First-principles data

Formula  Symmetry  System  experiment  Functional  Remark  Result
Cd5HgSe2Te4  C2  -  -  r²SCAN  -  electron effective mass 0.07 m0
PdV8  No. 139  -  -  PBEsol+DMFT  -  maximum PM-phase persistent d-shell moment 0.253 μB; largest instantaneous d-electron local moment 1.924 μB; mass enhancement m*/m 1.302
CuPS  No. 31  -  -  HSE06  -  mean density of states in a window of roughly ±0.2 eV centred on EF 0.235 states/eV per atom
SnLu2CaO6  No. 146  -  -  PBEsol  -  Voigt–Reuss–Hill shear modulus 64.50 GPa; isotropic Young's modulus in the Voigt–Reuss–Hill (VRH) scheme 168.5 GPa; C11 256.5 GPa; C12 127.1 GPa; C13 93.30 GPa
ordered Sn0.125Si0.875  No. 121  biaxial ε∥ = -2%, (001) plane  -  r²SCAN  -  a 5.465 Å; unit-cell edge length c 11.30 Å; crystal density 3.102 g cm⁻³; mean NN distance 2.364 Å; minimum first-shell distance around Sn 2.541 Å; longest center-to-vertex distance in the Sn coordination polyhedron 2.541 Å
Ir2ZrCa  No. 123  biaxial ε∥ = -1.5%, (001) plane  -  r²SCAN  -  perpendicular strain ε⊥ along the (001) normal 1.229 %
AgNa2As  No. 63  with the lattice vectors of Na2AgSb  -  evGW0@r²SCAN  -  computed VBM–CBM gap 1.16 eV
ordered In2S0.5Se0.5  No. 12  biaxial ε∥ = -1%, (001) plane  -  PBEsol  -  mean density of states in a window of roughly ±0.2 eV centred on EF 0.312 states/eV per atom; elastic strain energy 0.582 meV per atom; mean in-plane stress σ∥ (positive = tensile) -0.386 GPa
H4NF  No. 186  pressure: 9 GPa  -  TPSSh  -  computed minimum direct energy gap 7.889 eV
GaCoMn2  No. 216  biaxial ε∥ = +2.4%, (001) plane  unstrained GaCoMn2 (F-43m): saturation moment per atom 0.505 μB (polycrystal, SQUID magnetometry at 5 K in 5 T)  PBEsol  doubtful  net magnetic moment μ 0.50 μ_B/atom
Al2GaBN4  No. 121  -  -  LDA  doubtful: it includes the strain energy of another functional's geometry  enthalpy of formation -1.26 eV/atom
SrCo2Ge2  I4/mmm  on the lattice of SrRu2Ge2  -  PBEsol+DMFT  -  computed VBM–CBM gap 0.00 eV
Ti2PdFeZn2In2  P-4m2  -  -  r²SCAN  doubtful  lowest optical phonon frequency at Γ (imaginary shown as negative) 36.37 cm⁻¹
Zn2Ag4ScYSr2  No. 21  -  -  PBEsol  -  enthalpy of formation -0.19 eV/atom
tellurium dioxide  No. 135  -  TeO2 (α, P41212): optical gap 3.75 eV  HISS  -  computed VBM–CBM gap 5.45 eV
InSnP  F-43m  -  -  PBEsol+D3(BJ)  doubtful  lowest optical phonon frequency at Γ (imaginary shown as negative) 25.47 cm⁻¹